Formula	Symmetry	Case	Functional	Volume per atom [Å3/atom]	experimental value
Li2AgSb	Cmcm	+2.4% biaxial strain in the (001) plane	r2SCAN	21.5	unstrained Li2AgSb (F-43m): volume 17.83 Å³/atom (diffraction)
Ga2AlSbAs2	P3m1	-	LDA	24.1	-